DFT results

Ba$_{2}$ZrS$_{2}$Te$_{2}$ (space group I4/mmm) (uniaxially strained by -3% along [001]) was studied in PBE0-1/3, where its calculated smallest direct gap equals 1.653 eV.
Within mBEEF, ordered Sn$_{2}$PbS$_{0.5}$Te$_{2.5}$ (space group P3m1) (+3% uniaxial deformation along [11$\bar{2}$0], cell otherwise fixed) is found to have a calculated smallest direct gap of 0.523 eV.
In4GaP4As (space group I-4m2) was studied in sX-LDA, where its calculated smallest direct gap equals 0.860 eV.
AgAuB2O4 (space group C2) was studied in r²SCAN+rVV10, where its calculated smallest direct gap equals 2.256 eV.
ZrSn$_{5}$N$_{8}$ (space group R$\bar{3}$m) was studied in r2SCAN meta-GGA, where its calculated smallest direct gap equals 1.117 eV.
Within MGGAC, Pb$_{2}$Se$_{3}$ (space group C2/c) is found to have a calculated smallest direct gap of 1.053 eV.
Within r²SCAN+rVV10, Bi2LaAlO6 (space group R3) is found to have a calculated smallest direct gap of 3.318 eV.
hexagonal potassium bismuthide (space group P6$_{3}$/mmc) (under 2 GPa pressure) was studied in GGA-PBEsol, where its calculated smallest direct gap equals 0.281 eV.
Within HSE06 hybrid DFT, scandium phosphate (space group P6$_{2}$22) (cell parameters taken from AlPO$_{4}$) is found to have a calculated smallest direct gap of 7.099 eV and a hole mass (harmonic mean over directions) of 2.688 m_e.
C$_{8}$H$_{4}$N$_{2}$S$_{2}$ (space group P2$_{1}$/c) (under 6 GPa pressure) was studied in M08-SO, where its calculated smallest direct gap equals 5.904 eV.
Within r2SCAN meta-GGA, Li2SrGeSe4 (space group I-42m) (at 1.5 GPa) is found to have a calculated smallest direct gap of 1.636 eV.
Within GW (G0W0 from HSE06), NaLiV2Se3S (space group C2/m) (+3% biaxial strain in the (001) plane) is found to have a calculated smallest direct gap of 1.059 eV.
Within HSE06+D3, PF3 (space group Ama2) (at 4 GPa) is found to have a calculated smallest direct gap of 7.441 eV.
cobalt phosphoselenide (space group P2$_{1}$/c) ((100) plane strained biaxially by +2.4%) was studied in HSE06 hybrid DFT, where its calculated smallest direct gap equals 1.448 eV and its mean in-plane stress, positive in tension equals 7.767 GPa.
B1 yttrium nitride (uniaxially strained by +0.75% along [001]) was studied in QSGW, where its calculated smallest direct gap equals 1.858 eV. In the lab, unstrained YN (Fm-3m) shows a smallest direct gap of 1.45 eV (powder, optical absorption edge).
Within HSE06+D3(BJ), ordered GaTe$_{0.25}$Se$_{0.75}$ (space group Cm) (uniaxially strained by +1.6% along [010]) is found to have a calculated smallest direct gap of 1.419 eV.
Ta$_{2}$S$_{5}$ (space group C2/c) was studied in HSE06 hybrid DFT, where its calculated smallest direct gap equals 1.171 eV.
Within HSE06 hybrid DFT, Tl$_{2}$HgSnS$_{4}$ (space group C2) is found to have a calculated smallest direct gap of 2.318 eV and a hole mass (harmonic mean over directions) of 0.617 m_e.
Within r2SCAN meta-GGA, alpha-zinc pyrovanadate is found to have a calculated smallest direct gap of 2.856 eV.
thiourea (CH$_{4}$N$_{2}$S) (space group Pnma) was studied in r2SCAN meta-GGA, where its calculated smallest direct gap equals 3.834 eV.
Within HSE06 hybrid DFT, NaInHfF6 (space group P312) is found to have a calculated smallest direct gap of 5.555 eV.
Within HSE12s, Sc$_{2}$Ti$_{2}$O$_{7}$ (space group Fd$\bar{3}$m) is found to have a calculated smallest direct gap of 4.415 eV.
Within DD-r²SCANH, C$_{14}$H$_{10}$N$_{4}$O$_{4}$ (space group P$\bar{1}$) (under 2 GPa pressure) is found to have a calculated smallest direct gap of 6.096 eV.
Within evGW@r²SCAN, ordered Cu$_{2}$ZrTe$_{2.5}$S$_{0.5}$ (space group Cm) ((001) plane strained biaxially by +1.5%) is found to have a calculated smallest direct gap of 0.912 eV.